{"compound": "Sr3Ca3As4N2", "space_group": "P-62m", "method": "PET-OMAD-S+D3(BJ) (machine-learned potential)", "volume [Å³ per atom]": 22.5}
{"compound": "Ca1 O8 Sr1 Y4", "space_group": "Amm2", "system": "+1.2% biaxial strain in the (001) plane", "method": "DFT (r2SCAN)", "volume [Å³ per atom]": 14.7}
{"compound": "B1 Cu2 Pd6", "space_group": "Fm-3m", "method": "MACE-MPA-0 (machine-learned potential)", "volume [Å³ per atom]": 14.1}
{"compound": "Ga2 Ge2 N1 Y2", "space_group": "I4/mmm", "method": "DFT-PBEsol", "volume [Å³ per atom]": 18.4}
{"compound": "C₈H₆N₂O₂S₄", "space_group": "P-1", "experiment": "volume 12.81 Å³/atom (298 K, diffraction)", "method": "HSE06+D3", "volume [Å³ per atom]": 12.8}
{"compound": "Sn4GeSi3", "space_group": "P3m1", "method": "PET-OMAD-S (machine-learned potential)", "volume [Å³ per atom]": 27.0}
{"compound": "CaPtGe2", "space_group": "R-3m", "method": "DFT-PBEsol", "volume [Å³ per atom]": 19.6}
{"compound": "HfZr4Zn", "space_group": "P4/mmm", "system": "-0.75% biaxial strain in the (100) plane", "method": "PET-OMat-S (machine-learned potential)", "volume [Å³ per atom]": 21.5}
{"compound": "Cu4 Ge1 Se8 Sn1 Zn2", "space_group": "C2", "system": "at 1 GPa", "method": "DFT-PBEsol", "volume [Å³ per atom]": 21.8}
{"compound": "ordered Al₀.₅Ga₀.₅N", "space_group": "P3m1", "system": "+1.2% uniaxial strain along [0001]", "method": "DFT-PBEsol", "volume [Å³ per atom]": 11.0}
{"compound": "C2 Ge1 Mo2 Sn1", "space_group": "I-4m2", "method": "DFT-PBEsol", "volume [Å³ per atom]": 16.6}
{"compound": "Al5 Co2 Ru3", "space_group": "R-3m", "system": "at 12 GPa", "method": "OFR2", "volume [Å³ per atom]": 11.8}
{"compound": "Co5 Pt4", "space_group": "I4/mmm", "method": "DFT-PBEsol", "volume [Å³ per atom]": 12.6}
{"compound": "Co5 Ni1 Sn6", "space_group": "Cmmm", "method": "DFT (r2SCAN)", "volume [Å³ per atom]": 15.4}
{"compound": "Al1 In5 P3 Sb3", "space_group": "P3m1", "method": "DFT (r2SCAN)", "volume [Å³ per atom]": 29.4}
{"compound": "Se3 Te1 Ti1 Zr1", "space_group": "Cm", "system": "-1% biaxial strain in the (100) plane", "method": "rev-vdW-DF2", "volume [Å³ per atom]": 24.3}